DFT results

## Li2 Mg1 S2 Se2 Si1 (space group No. 1)
GGA-PBEsol results
volume: 21.5 A^3/atom

## TiBi₂FeO₆ (titanium bismuth iron oxide) (space group No. 148), -3% biaxial strain in the (0001) plane
PET-OMat-S (machine-learned potential) results
volume: 12.6 A^3/atom

## Ti-Al compound Ti₅Al₄ (space group No. 193)
EAM (force field) results
volume: 18.1 A^3/atom

## Mo-Zn-Cd compound MoZn₄Cd₂ (space group No. 139)
HSE results
volume: 18.1 A^3/atom

## Co1 Ge1 Pd1 Si3 (space group No. 160)
HSE12+SOC results
volume: 14.4 A^3/atom

## ordered ZnP₀.₅Sb₁.₅ (space group No. 36)
PET-OMAD-S (machine-learned potential) results
volume: 26.8 A^3/atom

## MoPd7 (space group I4/mmm), -1.5% biaxial strain in the (100) plane
GFN1-xTB (tight binding) results
volume: 15.9 A^3/atom

## MgCdZn₄Se₆ (magnesium cadmium zinc selenide) (space group No. 156), -0.75% uniaxial strain along [1-100]
r²SCAN results
volume: 24.2 A^3/atom

## Be1 Cd1 Mg3 Se1 Te4 (space group No. 8)
MACE-MPA-0 (machine-learned potential) results
volume: 30.9 A^3/atom

## FeRuAg₂O₈ (iron ruthenium silver oxide) (space group No. 82)
GGA-PBEsol results
volume: 11.9 A^3/atom

## tetragonal yttrium pyrogermanate
MACE-MPA-0 (machine-learned potential) results
volume: 13.5 A^3/atom
measured: volume = 13.02 Å³/atom (diffraction)

## Ti₂ZrRuN₄ (titanium zirconium ruthenium nitride) (space group No. 187), at 9 GPa
r²SCAN results
volume: 10.1 A^3/atom